At the GW (G₀W₀@r2SCAN) level, MoSeS in P-6m2 shows a computed least direct gap of 1.11 eV, a quasiparticle weight at valence top of 0.74, a quasiparticle weight at conduction bottom of 0.74, a computed band gap with spin-orbit coupling of 0.95 eV and a computed least direct gap with spin-orbit coupling of 1.02 eV. As measured, MoSeS (P3m1) has a band gap of 1.96 eV (film, 1 layer, 13 K, scanning tunnelling spectroscopy).
At the r²SCAN level, ScTiGe in I4/mmm, tetragonal shows a quadrupole coupling size (Ti) of 4.52 MHz, a highest NQR line (Ti) of 0.930 MHz, a field gradient Vzz (Ge) of -0.96 ×10²¹ V/m², a field gradient's asymmetry (Ge) of 0.00, a quadrupole coupling size (Ge) of 4.57 MHz and a highest NQR line (Ge) of 0.761 MHz.
At the r²SCAN level, Nb2Co3B2 in C2/m, monoclinic shows a quadrupole coupling size (B) of 0.279 MHz and a highest NQR line (B) of 0.141 MHz.
At the r²SCAN level, CoMn2S4 in Fd-3m, cubic shows a reflectance (450 nm) of 33 %, a reflectance (550 nm) of 33 %, a reflectance (633 nm) of 27 % and a reflectance (650 nm) of 26 %.
At the r²SCAN level, NaErO2 in R-3m, rhombohedral shows a shear modulus of 63.2 GPa, a Young's modulus of 155 GPa, a Poisson ratio of 0.23, a density of 6.90 g/cm³, a hydrostatic bulk modulus of 90.8 GPa and a universal anisotropy index of 1.1.
At the r²SCAN level, BaPtGa in P2_13, cubic shows a volume of 27 Å³/atom.
At the r²SCAN level, PdZnIn in Cmcm shows a reflectance (450 nm) of 58 %, a reflectance (550 nm) of 58 %, a reflectance (633 nm) of 60 % and a reflectance (650 nm) of 60 %.
According to r2SCAN+U, Sr3Ti2VO9 in C2/m, monoclinic has a gap slope with pressure of -19.0 meV/GPa, a computed gap slope with log volume of 3.46 eV, a computed least direct gap slope with log volume of 3.42 eV, a log moment slope with log volume of 0.72 and a hydrostatic bulk modulus of 182 GPa.
According to r²SCAN, Zr7Rh2Pt2 in Imm2, orthorhombic has a resistivity times mean free path along worst axis of 41.9 ×10⁻¹⁶ Ω m².
According to r²SCAN, TiTa3C4 in Pm-3m, cubic has an absorption of a small sphere in water (400 to 700 nm) of 23 μm²/μm³ and an absorption of a small sphere in water (700 to 1350 nm) of 6.8 μm²/μm³.
According to r²SCAN, CoNiSb in P4/nmm (remark: With all its spins parallel, the crystal lies 22 meV per spin above this order in r2SCAN, which is far less than in the model. So its spins don't follow the model, and none of these values can be relied on) has a mean spins with what they induce (Co) of 1.96 μB.
At the r2SCAN+rVV10 level, K2CeCuCl8 in P-1, triclinic shows a volume of 28 Å³/atom.
At the r²SCAN level, Ho5Au2Sb in I4/mcm, tetragonal shows a shear modulus of 28.7 GPa, a Young's modulus of 76.0 GPa, a Poisson ratio of 0.33, a density of 10.8 g/cm³, a hydrostatic bulk modulus of 72.6 GPa and a universal anisotropy index of 0.69.
At the r²SCAN level, MgPd6Cu in P4/mmm, tetragonal shows an elastic constant (C11) of 189 GPa, an elastic constant (C12) of 145 GPa, an elastic constant (C13) of 144 GPa, an elastic constant (C33) of 192 GPa, an elastic constant (C44) of 67.3 GPa and an elastic constant (C66) of 66.1 GPa.
At the r2SCAN+rVV10 level, ordered Rb1.5Na0.5PuSe3 in C2/m, monoclinic shows a field gradient Vzz (Na) of 0.37 ×10²¹ V/m², a field gradient's asymmetry (Na) of 0.30, a quadrupole coupling size (Na) of 0.929 MHz and a highest NQR line (Na) of 0.471 MHz.
At the r²SCAN level, CsCrH3 in P6_3/mmc, hexagonal shows a net magnetic moment of 0.0 μB/atom.